First-principles data

| Formula | Space group | observed | Functional | Result |
|---|---|---|---|---|
| hexagonal SrRh3Ga2 | P6/mmm, no. 191 | - | DFT-r2SCAN | enthalpy of formation -0.70 eV/atom |
| tetragonal BaBeCl4 | I-4, no. 82 | - | r2SCAN+rVV10 | enthalpy of formation -2.37 eV/atom |
| trigonal lithium zirconium nitride | P-3m1, no. 164 | - | DFT-r2SCAN | calculated density 4.37 g cm⁻³; E_compound − E_competing phases -114 meV/atom; atomization energy per atom 5.00 eV/atom |
| hexagonal silica | P6/mmm, no. 191 | SiO2 (P3121): volume 12.58 Å³/atom (diffraction) | DFT-HSE06 | volume 16.9 Å^3/atom |
| MoP2 | C2/m | - | DFT-r2SCAN | net magnetic moment μ 0.00 μB/atom |
| orthorhombic ordered Hf0.5Zr0.5 | Pnma, no. 62 | - | DFT-PBEsol | αK_T (PBEsol, 300 K) 2.07 MPa/K; absolute value of the temperature derivative of pressure at constant volume and 300 K, calculated with PBEsol 2.07 MPa/K |
| SrGa2Sn4 | Amm2 | - | DFT-HSE06 | calculated density 5.55 g cm⁻³; E_compound − E_competing phases 47 meV/atom |
| GeSi | Pmma | Si0.5Ge0.5 (alloy, amorphous): optical gap 1.45 eV (film, hydrogenated a-Si,Ge:H, about 50 at.% Ge, glow discharge, Tauc plot) | DFT-HSE06 | calculated band gap 0.89 eV |
| trigonal Na2Al2O(BO3)2 | P-3m1, no. 164 | - | DFT-r2SCAN | electron effective mass m* 0.57 m_e |
| monoclinic RaBa3Nb4O14 | P2_1, no. 4 | - | a switching path (energies and Berry phases in r2SCAN) | ideal switching field 3.5 MV/cm |
| orthorhombic BaZnTe2O7 | Ama2, no. 40 | - | DFT-r2SCAN | net magnetic moment μ 0.00 μB/atom |
| tetragonal Rb3PdC2F | P4/mmm, no. 123 | - | r2SCAN+rVV10 | net magnetic moment μ 0.00 μB/atom |
| monoclinic Ba3BN2I3 | P2_1/m, no. 11 | - | r2SCAN+rVV10 | calculated density 4.31 g cm⁻³; E_compound − E_competing phases 37 meV/atom; atomization energy per atom 4.66 eV/atom |
| tetragonal Fr2NaSbI6 | I4/m, no. 87 | - | r2SCAN+rVV10 | enthalpy of formation -1.15 eV/atom |
| tetragonal LiInSnSe4 | I-4, no. 82 | - | r2SCAN+rVV10 | calculated EP at the smallest direct gap 2.64 eV; calculated absorption onset offset E_onset − Eg 0.05 eV |
| triclinic CsBiSbF7 | P1, no. 1 | - | DFT-r2SCAN | enthalpy of formation -2.66 eV/atom |
| rhombohedral K3Tl3Pb2 | R-3m, no. 166 | - | r2SCAN+rVV10 | volume 35.1 Å^3/atom |
| tetragonal Ti3O2F | P4/mmm, no. 123 | - | DFT-r2SCAN | net magnetic moment μ 0.00 μB/atom |
| monoclinic ordered Li3Ge0.5Si0.5 | P2_1/m, no. 11 | - | r2SCAN+rVV10 | net magnetic moment μ 0.00 μB/atom |
| YHgTlPb | P42/mmc | - | PBEsol, quasi-harmonic to first order | mean linear thermal expansivity at 300 K calculated with the PBEsol functional 20.3 ppm/°C; PBEsol Grüneisen parameter γ at 300 K 2.23; isochoric thermal pressure coefficient at 300 K calculated with the PBEsol functional 3.66 MPa/K |
| ThRh2Si2 | I4/mmm | - | DFT-r2SCAN | enthalpy of formation -1.14 eV/atom |
| tetragonal ordered Cs0.5Li0.5N3 | I-42d, no. 122 | - | r2SCAN+rVV10 | calculated band gap 4.92 eV |
| tetragonal WSF4 | I4mm, no. 107 | - | DFT-HSE06 | calculated band gap 4.63 eV |
| hexagonal CaRhH3 | P6_3/mmc, no. 194 | - | DFT-r2SCAN | enthalpy of formation -0.60 eV/atom |
| tetragonal Th4ReAu | I422, no. 97 | - | DFT-r2SCAN | net magnetic moment μ 0.00 μB/atom |
| NaBaP | P-62m | volume 28.37 Å³/atom (diffraction) | optB86b-vdW | volume 27.8 Å^3/atom |
| orthorhombic TiGeO4 | P2_12_12, no. 18 | - | DFT-r2SCAN | ε∞ 5.57; lowest optical phonon frequency ω_opt(Γ) 166 cm⁻¹; highest Γ-point phonon frequency including LO–TO splitting 819 cm⁻¹ |
| orthorhombic beryllium carbonate | C222_1, no. 20 | - | DFT-r2SCAN | calculated density 2.42 g cm⁻³; atomization energy per atom 5.94 eV/atom |
| V2FeH2 | I4/mmm | - | DFT-r2SCAN | E_compound − E_competing phases 69 meV/atom |
| tetragonal sodium permanganate | I4_1/a, no. 88 | - | DFT-r2SCAN | volume 12.9 Å^3/atom |
| hexagonal Ba3Pd2ZnP3 | P-62m, no. 189 | - | DFT-r2SCAN | calculated band gap 0.00 eV |
| trigonal Zr2BCl2 | P-3m1, no. 164 | - | r2SCAN+D4 | volume 19.5 Å^3/atom |